With DFT (r2SCAN), we obtain for a tetragonal Zr-Ir-Pd compound Zr2IrPd5(111) slab (space group P4/mmm) a work function of 4.41 eV.
In the lab, CoSi2 (Fm-3m) shows a work function of 4.77 eV (photoemission in ultrahigh vacuum). With DFT (r2SCAN), we obtain for a CaF2-type cobalt disilicide(331) slab (spin-paired calculation) a work function of 4.97 eV.